We ran mTASK on monoclinic Rb5Li6B11O22 [C2, monoclinic] (single point on the r2SCAN geometry) and found that its calculated bandgap energy is 8.36 eV.

We ran PBE0 on karrooite (magnesium dititanate) [Cmcm, orthorhombic] and found that its calculated bandgap energy is 5.30 eV. In experiments on MgTi2O5 (Cmcm), the band gap is 3.4 eV (pseudobrookite).

We ran CAM-B3LYP on CsCdInTe3 [C2/c] (on the r2SCAN+rVV10 structure) and found that its calculated smallest valence-to-conduction band separation at the same k-point is 4.51 eV. Experimentally, it has a band gap of 1.78 eV (direct).

When orthopyroxene-type manganese metagermanate is calculated with r2SCAN+U, the longitudinal sound speed cl is 5.87 km s⁻¹, the transverse elastic wave velocity is 3.10 km s⁻¹ and the ΘD is 446 K. As measured, it has a Debye temperature of 230 K (orthopyroxene (enstatite type), calorimetric, from heat capacity between 15.6 and 29 K). As measured, MnGeO3 (ilmenite structure, R-3) has a longitudinal speed of sound of 6.96 km/s (polycrystal) and a transverse speed of sound of 3.61 km/s (polycrystal).

We ran r2SCANh on Sr3Ga3TaSi2O14 [P321] (remark: of the electrons alone, at long wavelengths) and found that its refractive index is 1.77 and its optical anisotropy Δn is 0.0525.

We ran B3LYP on hexagonal Ta4AlC3 [P63/mmc, hexagonal] and found that its bulk modulus K is 240 GPa. In experiments on Ta4AlC3 (P63/mmc), the bulk modulus is 260 GPa.

We ran GGA-PBE on quartz-type germanium dioxide and found that its ΔHf is -1.58 eV per atom. Measurements on it find a formation enthalpy of -555 kJ/mol (β, trigonal).

When zinc-blende gallium antimonide is calculated with rVV10, the ΔHf is -0.14 eV per atom. Experimentally, GaSb (F-43m) has a formation enthalpy of -41.8 kJ/mol, or -0.217 eV/atom (298 K).

When double perovskite cesium sodium iron chloride is calculated with optB88-vdW, the ΔHf is -1.78 eV per atom.

When olivine cadmium orthogermanate is calculated with rev-vdW-DF2, the a-axis lattice constant is 11.232 Å, the lattice parameter b is 6.622 Å and the c-axis length is 5.251 Å. Experiment gives Cd2GeO4 (Pnma) a = 11.12, b = 6.57, c = 5.19 Å (diffraction, on the paper's own axes).

We ran revTPSS on orthorhombic titanium oxybromide (TiOBr) [Pmmn, orthorhombic] (remark: it relaxed far from the starting structure) and found that its spin magnetic moment of Ti is 0.00 μ_B.

We ran PBE+D3 on orthorhombic europium(III) fluoride and found that its V/N is 13.0 A^3/atom. In the lab, it shows a volume of 12.74 Å³/atom (diffraction).

We ran HSE06+D3 on sulvanite (Cu3VS4) and found that its calculated bandgap energy is 2.06 eV. When Cu3VS4 (P-43m) is measured, the optical gap is 1.3 eV (at an unstated temperature, by infrared absorption).

We ran GGA-PBEsol on rock-salt EuS [Fm-3m] and found that its magnetic moment per atom is 3.46 μB per atom. Experimentally, EuS (Fm-3m) has a saturation moment per atom of 3.5 μB (NaCl type, low temperature).

We ran GGA-PBEsol on rutile nickel fluoride and found that its ΔHf is -1.64 eV per atom. Measurements on it find a formation enthalpy of -159.5 kcal/mol, or -2.306 eV/atom (298 K).

When orthorhombic Mn3B4 [Immm, orthorhombic] is calculated with revPBE+D3, the magnetic moment per atom is 0.29 μB per atom.